Task: estimate the DFT-r2SCAN result for TiIrRhPt (space group Pmmm) (-3% uniaxial strain along [100]).
Answer: volume 14.2 Å³/atom

Measurements on Al0.75Ga0.25N (alloy, wurtzite, P63mc) find a band gap of 5.25 eV (film, 300 K, deep-UV photoluminescence).
Task: estimate the DFT-HSE06 result for the gallium aluminum nitride GaAl3N4 (space group P3m1, no. 156) (+1.5% [0001] uniaxial strain).
Answer: calculated smallest direct gap 4.559 eV

Task: estimate the r2SCAN+D3(BJ)-ATM result for KNaGe2H6 (space group Pm) (remark: doubtful: the cell and its end members may not have kept one structure).
Answer: energy of mixing from KGeH3 and NaGeH3 in the P21/m structure 14.71 meV/atom

Q: What does DFT-PBEsol give for the indium telluride In2Te5 (space group I4/m, no. 87) (remark: doubtful)?
A: The mean electronic relative permittivity is 16.25 and the long-wavelength refractive index (mean over directions) is 4.031.

Task: estimate the DFT-PBEsol result for the potassium sodium zinc antimonide KNaZn2Sb2 (space group P-3m1, no. 164).
Answer: hole mass (harmonic mean over directions) 0.108 m_e, shear modulus (Hill average) 20.75 GPa, Young's modulus (Hill average) 50.23 GPa, elastic constant C11 101.9 GPa and elastic constant C12 31.45 GPa

Task: estimate the DFT-PBEsol result for the hafnium zirconium sulfide Hf3ZrS8 (space group P2/m, no. 10) (remark: without LO-TO splitting).
Answer: highest zone-center phonon frequency 415 cm-1

Q: What does r2SCAN+D3(BJ)-ATM give for Ca2S2Te2Th (space group Cmmm, no. 65)?
A: The volume is 30.8 Å³/atom.

Q: What does BEEF-vdW give for the strontium mercury silicide SrHgSi (space group P63/mmc, no. 194)?
A: The lowest optical phonon at the zone centre (negative if imaginary) is 40.85 cm⁻¹.

Q: What does DFT-r2SCAN give for As3Ba3In2P (space group C2, no. 5)?
A: The formation energy is -1.08 eV/atom.

Measurements on MgBaSi (P4/nmm) find a volume of 27.88 Å³/atom (diffraction).
Q: What does DFT (LDA) give for MgBaSi (space group P4/nmm)?
A: The volume is 27.5 Å³/atom.

Task: estimate the DFT-r2SCAN result for CaF6He2Ti (space group Fm-3m, no. 225).
Answer: density 2.482 g/cm³, mean distance to the nearest neighbour 2.120 Å, lattice constant a 8.251 Å and mean distance from the Ti site to its 6 nearest neighbours 1.871 Å

Q: What does DFT-r2SCAN give for CsRbSn2O3 (space group R-3m) (at 3 GPa)?
A: The lattice constant a is 6.015 Å, the lattice constant c is 15.21 Å, the density is 5.264 g/cm³, the mean distance to the nearest neighbour is 2.324 Å, the shortest distance from Cs to its first shell of neighbours is 3.073 Å and the longest distance from Cs to its first shell of neighbours is 3.073 Å.

Q: What does r2SCAN+D3(BJ) give for ZrSn2S5Se (space group P3m1) (+0.8% biaxial strain in the (0001) plane)?
A: The energy relative to the unstrained cell is 1.469 meV/atom and the mean in-plane stress, positive in tension is 1.238 GPa.

When P2Zn (P43212) is measured, the volume is 19.82 Å³/atom (diffraction).
Task: estimate the DFT-PBEsol result for tetragonal P2Zn.
Answer: volume 19.3 Å³/atom

Task: estimate the DFT-HSE06 result for the tin zinc selenide SnZnSe2 (space group Pmmn, no. 59).
Answer: calculated smallest direct gap 1.159 eV, hole mass (harmonic mean over directions) 0.138 m_e and median energy of the optical transitions 3.410 eV

Q: What does PET-OMAD-S (machine-learned potential) give for Al2AsSb (space group P-4m2, no. 115) ((001) biaxial strain, ε = -2.4%) (remark: without LO-TO splitting)?
A: The highest zone-center phonon frequency is 361 cm-1.

Task: estimate the DFT-HSE06 result for the strontium nickel gallium germanide SrNiGaGe2 (space group I4mm, no. 107).
Answer: formation energy -0.47 eV/atom

Task: estimate the DFT-PBEsol result for the titanium tantalum indium carbide Ti3TaIn2C2 (space group P3m1, no. 156).
Answer: formation energy -0.71 eV/atom

Task: estimate the GAM result for intermetallic LiRuIn2 (space group Fm-3m, no. 225).
Answer: density of states within about 0.2 eV of the Fermi level 0.546 states/eV per atom and mean Fermi velocity 5.947 10⁵ m/s

Q: What does DFT-HSE06 give for ZrNi2Zn3 (space group P6/mmm)?
A: The lowest optical phonon at the zone centre (negative if imaginary) is 34.25 cm⁻¹.

Q: What does r2SCAN+D3(BJ) give for Pt3S4Se4Zr (space group P3m1, no. 156)?
A: The hole mass (harmonic mean over directions) is 1.027 m_e and the highest zone-centre vibration of the computed cell is 340.9 cm⁻¹.

Q: What does SevenNet-l3i5 (machine-learned potential) give for CoGeNiSi3 (space group R3m, no. 160) (-0.8% [0001] uniaxial strain)?
A: The lowest optical phonon at the zone centre (negative if imaginary) is 80.20 cm⁻¹.

Task: estimate the DFT-r2SCAN result for FeAsTe (space group P21/c) (-1% uniaxial strain along [010]).
Answer: lowest optical phonon at the zone centre (negative if imaginary) 103.3 cm⁻¹

Q: What does HSE06+D3(BJ) give for the tantalum silver chloride Ta2AgCl12 (space group P-1, no. 2)?
A: The calculated band gap is 0.00 eV.

Task: estimate the DFT-PBEsol result for As2MoSi2Ta (space group P4mm, no. 99).
Answer: volume 15.4 Å³/atom

Q: What does PET-OMat-S (machine-learned potential) give for As3Be2PSi2 (space group C2, no. 5)?
A: The transverse speed of sound in a polycrystal is 3.989 km/s and the elastic Debye temperature is 494.3 K.

Q: What does DFT-PBEsol give for AgSbSi (space group R3m, no. 160)?
A: The shear modulus (Hill average) is 17.84 GPa, the Young's modulus (Hill average) is 47.63 GPa, the elastic constant C11 is 73.83 GPa, the elastic constant C12 is 17.32 GPa and the elastic constant C13 is 24.69 GPa.

Q: What does MS0 give for intermetallic Zr2MgIn (space group Cmmm, no. 65)?
A: The formation energy is -0.24 eV/atom.

Q: What does TM give for Ti2Ni2GeSi (space group R3m)?
A: The mean electron effective mass is 0.86 m_e.

Q: What does HSE03 give for intermetallic NbNi (space group P4/nmm, no. 129)?
A: The density of states within about 0.4 eV of the Fermi level is 0.561 states/eV per atom.

Q: What does HSE12s give for As4BeGe2Mg (space group I-4, no. 82) (cell parameters taken from MgBeSn2As4)?
A: The calculated smallest direct gap is 0.991 eV.

Task: estimate the LC-ωPBE result for Rb2Cs2OBr2 (space group I4/mmm).
Answer: calculated smallest direct gap 6.528 eV